Simulation summary

Sc3N (I4/mmm); r2SCAN meta-GGA; enthalpy of formation -1.05 eV atom⁻¹
Ca8La4Ni3Ti6N18 (C2/m), double counting: fixed, bands: pbesol, kelvin: 300; PBEsol+DMFT at 300 K with a fixed double counting, paramagnetic; DMFT bandgap Eg in the PM phase 0.0 eV; effective mass enhancement from dynamical mean-field theory 3.09; DMFT-calculated electronic heat capacity coefficient per f.u. 108.8 mJ/(mol K²); largest long-lived local moment along one axis in paramagnetic DMFT 0.61 Bohr magnetons; largest equal-time local moment ⟨m_z²⟩^(1/2) from dynamical mean-field theory (DMFT) 1.13 Bohr magnetons
Fe4Ni2Pt (P4/mmm); r2SCAN meta-GGA; electronic density of states at the Fermi level N(EF) 0.61 per eV per atom
Co8Ni3Pt5 (P4/mmm); r2SCAN meta-GGA; G 93 GPa; Young's modulus 244 GPa
Th2COTe (Cccm); r2SCAN+rVV10; total magnetic moment per atom 0.00 Bohr magnetons per atom
GaSnTaO6 (P312); r2SCAN+rVV10; ρ_calc 7.91 g/cc; signed distance to the hull of all other phases (positive above) 77 meV per atom; atomisation energy per atom 5.95 eV atom⁻¹
V2Fe2C3 (C2/m), double counting: fixed, bands: r2scan, kelvin: 600; r2SCAN+DMFT at 600 K with a fixed double counting; minimum of the magnetic-ion character at the VBM and at the CBM (DMFT, 0 if gapless or if the gap is set by a wide band) 0.00 %
K2SrTc2O5F2 (I4/mmm), double counting: following, kelvin: 600; r2SCAN+DMFT at 600 K with no U on the anions; minimum of the magnetic-ion character at the VBM and at the CBM (DMFT, 0 if gapless or if the gap is set by a wide band) 0.00 %
MnRuSi2 (P2_1); r2SCAN meta-GGA; cell volume per atom 12.7 Å³/atom
Ta5C3 (R-3m); r2SCAN meta-GGA; ρ_calc 14.86 g/cc; signed distance to the hull of all other phases (positive above) 2 meV per atom; atomisation energy per atom 8.53 eV atom⁻¹; electronic density of states at the Fermi level N(EF) 0.25 per eV per atom
α-NaFeO2 (R-3m); r2SCAN+U+rVV10; max. atomic moment 4.02 Bohr magnetons; μ0M 0.00 T; lowest energy among non-FM spin configurations, referenced to FM -1 meV per magnetic atom [measured: saturation moment per atom = 1.25 μB (in a saturating field, pulsed-field magnetization to 25 T); NaFeO2 (β, Pna21): ordered moment = 4.2 μB (for Fe, 290 K)]
Pb3In4O12 (R3); HSE06 hybrid DFT; computed smallest direct gap 1.31 eV
CdInSbTe (R3m); r2SCAN+rVV10; compression modulus 39 GPa
YB (Cmcm); r2SCAN meta-GGA; ρ_calc 4.52 g/cc; atomisation energy per atom 5.59 eV atom⁻¹; electronic density of states at the Fermi level N(EF) 0.463 per eV per atom
LiPaUO6 (Pbcn); HSE06 hybrid DFT; enthalpy of formation -3.26 eV atom⁻¹
BiGa2O5 (Pc); r2SCAN+rVV10; ρ_calc 7.84 g/cc; signed distance to the hull of all other phases (positive above) 42 meV per atom; atomisation energy per atom 4.60 eV atom⁻¹
RhNbO4 (P-421m), (110) surface; G₀W₀@r2SCAN, with the vacuum from r2SCAN; ionization energy (G0W0) 6.83 eV; G0W0 electron affinity 4.64 eV
MnZrO3 (R3c); r2SCAN+U; ρ_calc 5.28 g/cc; signed distance to the hull of all other phases (positive above) 28 meV per atom
RuWO4 (P-42_1m); r2SCAN meta-GGA; enthalpy of formation -1.76 eV atom⁻¹
Y4AgGa3 (P-1); r2SCAN meta-GGA; enthalpy of formation -0.64 eV atom⁻¹
NaBaAlWO6(10-10) (P6_3mc); r2SCAN meta-GGA (remark: may be polar); surface energy σ 1.33 J/m^2
Co3WN5 (P3m1); r2SCAN meta-GGA; cell volume per atom 10.3 Å³/atom
Sr2Th4H13 (Pmm2); the RPA on the volume (on r2SCAN's orbitals); V_RPA 13.21 Å³/atom
HfNi3H (Pm-3m); r2SCAN meta-GGA (remark: the magnetic order is undecided); max. atomic moment 0.16 Bohr magnetons; μ0M 0.14 T; magnitude of the spin polarisation of the Fermi-level density of states 3 %; lowest energy among non-FM spin configurations, referenced to FM 1 meV per magnetic atom